Computed values

crystal	space group	system	experiment	method	remark	result
PtPI	-	sheet, +2% biaxial strain in its plane	-	r2SCAN meta-GGA	doubtful	EA 4.02 eV
Cu3Au-type InAg3	-	-	InAg3 (alloy, P63/mmc): Young's modulus 82.3 GPa (303 K, nanoindentation)	SevenNet-l3i5 (machine-learned potential)	-	G_VRH 8.62 GPa; Young's modulus (Voigt–Reuss–Hill average) 24.96 GPa; elastic tensor component C11 92.12 GPa; elastic tensor component C12 71.18 GPa; elastic tensor component C44 7.57 GPa; ν (Hill average) 0.447
CuCa2	Pnma, No. 62	+1.2% uniaxial strain along [100]	-	DFT (PBEsol)	-	unit cell dimension a 6.018 Å; unit cell dimension b 4.093 Å; c lattice constant 14.20 Å; volumetric mass density 2.729 g/cm^3; mean nearest-neighbour (NN) spacing 2.794 Å; smallest first-neighbour distance of calcium 2.940 Å
Cu2ScAlO4	P2/m	-	-	DFT (PBE)	-	E_form -2.16 eV/atom
NaLi2F3	I4/mmm	-	-	SevenNet-l3i5 (machine-learned potential)	-	volume per atom 10.3 Å^3/atom
FePt2Ni	P4/mmm	+1.5% shear strain between [100] and [001]	-	optB86b-vdW	-	average DOS within approximately ±0.2 eV of the Fermi level 0.903 states/eV per atom; avg. Fermi velocity v_F 3.383 10⁵ m/s; near-E_F spin polarization -54.09 %; max. atomic spin moment m_s 3.104 μ_B; strain energy per atom 1.116 meV/atom; shear component of the stress tensor 1.771 GPa
In6P2As3Sb	P3m1, No. 156	+3% biaxial strain in the (0001) plane	-	DFT (PBEsol)	-	average DOS within approximately ±0.4 eV of the Fermi level 0.477 states/eV per atom; strain energy per atom 11.88 meV/atom; average of the two in-plane principal stresses (tension taken as positive) 2.430 GPa
indium monobismuthide	P4/nmm, No. 129	-1.2% uniaxial strain along [001]	unstrained InBi (P4/nmm): a = 5.015, c = 4.781 Å	DFT (PBE)	-	unit cell dimension a 4.978 Å; c lattice constant 5.026 Å; volumetric mass density 8.634 g/cm^3; mean nearest-neighbour (NN) spacing 3.161 Å; smallest first-neighbour distance of bismuth 3.161 Å; maximum first-shell Bi–neighbour separation r_max 3.161 Å
hexagonal gallium(III) nitride	-	+1% uniaxial strain along [11-20]	unstrained GaN (hexagonal, P63mc): hole mass 0.6 m_e (298 K)	DFT (PBE)	-	directional harmonic mean hole mass ⟨1/m_h*⟩⁻¹ 0.416 m₀; strain energy per atom 0.971 meV/atom; uniaxial tensile stress (negative in compression) 2.719 GPa
ilmenite TiFeO3	R-3	+1% biaxial strain in the (0001) plane	unstrained TiFeO3 (R-3): volume 10.53 Å³/atom (diffraction)	PET-OMat-S (machine-learned potential)	-	volume per atom 11.0 Å^3/atom
ThTi2O6	C2/m	+2% uniaxial strain along [001]	-	DFT (PBEsol)	-	directional harmonic mean hole mass ⟨1/m_h*⟩⁻¹ 1.335 m₀; strain energy per atom 3.530 meV/atom; uniaxial tensile stress (negative in compression) 4.393 GPa
Nb2O5	Pmm2	+1% biaxial strain in the (010) plane	-	DFT (PBEsol)	-	maximum first-shell Nb–neighbour separation r_max 2.282 Å; strain perpendicular to the (010) plane -0.628 %
ZnO	P42/mnm	-	ZnO (P63mc): hole mass 0.59 m_e (overall value)	GLLB-SC	-	directional harmonic mean hole mass ⟨1/m_h*⟩⁻¹ 0.520 m₀
Co7GeSi	P3m1, No. 156	-	-	DFT (PBE)	-	E_form -0.10 eV/atom
TiGe2O6	C2	+1.5% biaxial strain in the (001) plane	-	WC	-	strain energy per atom 0.949 meV/atom; average of the two in-plane principal stresses (tension taken as positive) 0.700 GPa
Sr4AlGa3Si4H4	P3m1	-	-	r2SCAN meta-GGA	without LO-TO splitting	ω_max(Γ) 1305 cm-1
MoN	I4/mmm	-	-	PBE+D3(BJ)	-	average DOS within approximately ±0.2 eV of the Fermi level 0.477 states/eV per atom; E − E(NiAs-type) 313.7 meV/atom
Cu5Co3	P-6m2	at 4 GPa	-	DFT (PBE)	-	dilatation ΔV/V -2.770 %
GaIn3Te2Se2	P3m1, No. 156	-0.8% uniaxial strain along [11-20]	-	PBE+D3(BJ)	-	unit cell dimension a 4.117 Å; c lattice constant 16.95 Å; volumetric mass density 5.547 g/cm^3; mean nearest-neighbour (NN) spacing 2.706 Å; smallest first-neighbour distance of selenium 2.580 Å; maximum first-shell Se–neighbour separation r_max 2.680 Å
LaYSi2O7	C2, No. 5	-	-	DFT (PBEsol)	-	bulk modulus B 128 GPa
baddeleyite-type titania	P2_1/c, No. 14	-	-	revPBE	doubtful: it includes the strain energy of another functional's geometry	energy relative to the P42/nmc phase -71.25 meV/atom
Cd4CsAs3	P4/mmm, No. 123	-	-	PET-MAD-S 1.6 (machine-learned potential)	-	E_form -0.37 eV/atom
Zr3HfBa4O12	Im-3m, No. 229	-	-	DFT-LDA	-	unit cell dimension a 8.303 Å; volumetric mass density 6.923 g/cm^3; mean nearest-neighbour (NN) spacing 2.244 Å; smallest first-neighbour distance of oxygen 2.064 Å; maximum first-shell O–neighbour separation r_max 2.088 Å
Bi2Te2Se	-	sheet, +1% biaxial strain in its plane	-	DFT (PBE)	-	mean nearest-neighbour (NN) spacing 3.054 Å; vertical height h between the lowest and highest atoms 7.357 Å; smallest first-neighbour distance of bismuth 2.916 Å; maximum first-shell Bi–neighbour separation r_max 3.286 Å